DFT results

[PET-MAD-S 1.6 (machine-learned potential)] hexagonal hafnium nitride (HfN) in #194: V/N = 12.0 A^3/atom; vs measured: HfN (Fm-3m): volume = 11.53 Å³/atom (diffraction)
[PBE+D3] orthorhombic Ge2N2O in #36, +2.4% uniaxial strain parallel to [001]: computed minimum direct band gap = 2.596 eV
[PBE] stannite Cu2MnSnS4 in I-42m, +0.75% uniaxial strain along [100]: density of states within about 0.2 eV of the Fermi energy = 0.120 states/eV per atom, degree of spin polarisation around EF = 18.22 %, max. atomic spin moment ms = 3.953 μB, strain energy per atom = 0.157 meV/atom; vs measured: Cu2MnSnS4 (I-42m): ordered moment = 4.28 μB (for Mn, at 2 K, by neutron diffraction, on a single crystal)
[LDA] trigonal B2NP in #156: V/N = 9.9 A^3/atom
[PBE] tetragonal LaFe2GeSi in #129: cell parameter a = 4.018 angstrom, cell parameter along the c axis = 10.49 angstrom
[PBE+D3(BJ)] orthorhombic bismuth selenide (Bi2Se3) in #62, biaxially strained by +1% in the (100) plane: longest center-to-vertex distance in the Bi coordination polyhedron = 3.415 angstrom, strain perpendicular to the (100) plane = -0.890 %
[r2SCAN+D3(BJ)] trigonal intermetallic CaMg2Bi2 in #164, -1.5% uniaxial strain parallel to [0001]: me* = 0.29 m0
[PET-OMat-S (machine-learned potential)] rhombohedral rubidium chromium platinum fluoride (Rb4CrPtF12) in #166: isotropic shear modulus μ (Hill approximation) = 6.37 GPa, Hill-averaged Young's modulus = 16.83 GPa, elastic stiffness coefficient c11 = 24.49 GPa, elastic stiffness coefficient c12 = 11.56 GPa, elastic stiffness coefficient c13 = 10.95 GPa, elastic stiffness coefficient c33 = 24.85 GPa
[rSCAN] zinc-blende AlAs in #216: V/N = 22.9 A^3/atom; vs measured: volume = 22.67 Å³/atom (diffraction)
[PBEsol] rhombohedral InAlPSb in #160, biaxially strained by -2% in the (0001) plane: lowest ω_opt(Γ) (< 0 if imaginary) = 48.14 cm-1
[PBEsol] monoclinic intermetallic CoPd2Ni3 in #5, -3% strain along the [001] axis, no transverse cell relaxation: computed energy band gap = 0.00 eV
[PBE+D3(BJ)] monoclinic In3Ga5TeSe7 in #8: minimum first-shell distance around Te = 2.635 angstrom, longest center-to-vertex distance in the Te coordination polyhedron = 2.791 angstrom
[PBEsol] rhombohedral rhenium chloride (ReCl6) in #148, P = 2 GPa: total magnetic moment per atom = 0.14 μB/atom
[HSE03] zinc-blende GeC: computed minimum direct band gap = 4.343 eV
[PBE] cotunnite HfO2 in #62, biaxially strained by -2% in the (010) plane: static k value = 25.2; vs measured: unstrained HfO2 (phase not stated): static permittivity = 24
[vdW-DF-cx] monoclinic tungsten titanium tin sulfide (WTi2SnS8) in #12, -2% uniaxial strain parallel to [001]: density of states within about 0.4 eV of the Fermi energy = 0.384 states/eV per atom
[PET-OMat-S+D3(BJ) (machine-learned potential)] Y2ScInN4 in I-4m2: V/N = 13.3 A^3/atom
[PBEsol] cobalt chromium chloride (CoCrCl6), freestanding sheet, at the lattice parameters of TiCrCl6: ⟨dNN⟩ = 2.263 angstrom, thickness d from the bottommost to the topmost atom = 2.492 angstrom, mean distance d_avg of the 6 nearest atoms from the Co site = 2.251 angstrom
[MACE-MPA-0 (machine-learned potential)] rhombohedral HgCdC2O6 in #148: bulk modulus B0 = 80 GPa
[MACE-MPA-0 (machine-learned potential)] monoclinic SnSiO4 in #3: bulk modulus B0 = 35 GPa
[PBE] TaCoMo in P3m1: V/N = 15.2 A^3/atom
[PBE] monoclinic scandium indium aluminum nitride (ScIn4AlN6) in #8, -2% uniaxial strain parallel to [100]: V/N = 14.7 A^3/atom
[r²SCAN] rhombohedral intermetallic AlCu in #166, biaxially strained by -0.5% in the (10-10) plane (remark: doubtful): Fermi-surface average of vF = 8.066 10⁵ m/s
[HSE03] BiSbSeTe2, freestanding sheet, at the lattice parameters of InSbSeTe2 (remark: doubtful): valence band maximum below the vacuum level = 5.31 eV
[PW91] tin bismuth gold telluride (SnBiAuTe4), freestanding sheet (remark: doubtful): work function = 4.77 eV
[LDA (VWN)] hexagonal intermetallic Mn6IrPd in #187, +0.8% uniaxial strain parallel to [0001]: density of states within about 0.2 eV of the Fermi energy = 0.777 states/eV per atom
[MACE-MPA-0 (machine-learned potential)] Sc2LuAl3O9 in Cmmm: ΔEf = -3.11 eV atom⁻¹
[PBEsol] rhombohedral Sr2SeSO2 in #160: hole effective mass (harmonic mean over directions) = 0.899 m0
[PET-MAD-S 1.6 (machine-learned potential)] monoclinic indium gallium aluminum nitride (InGa3Al2N6) in #8, biaxially strained by -0.5% in the (001) plane: V/N = 11.6 A^3/atom
[PBE] BaCaTi2O6 in P4/mmm, on the lattice of BaCaHf2O6: ⟨dNN⟩ = 2.217 angstrom, mean distance d_avg of the 6 nearest atoms from the Ti site = 2.075 angstrom
[PBE] ZrWB4 in P-6m2: cell parameter a = 3.067 angstrom, cell parameter along the c axis = 14.92 angstrom, volumetric mass density = 8.697 g/cc, ⟨dNN⟩ = 1.980 angstrom
[LDA] α-CsSnI3: V/N = 43.7 A^3/atom; vs measured: CsSnI3 (Pnma): volume = 43.59 Å³/atom (300 K, diffraction)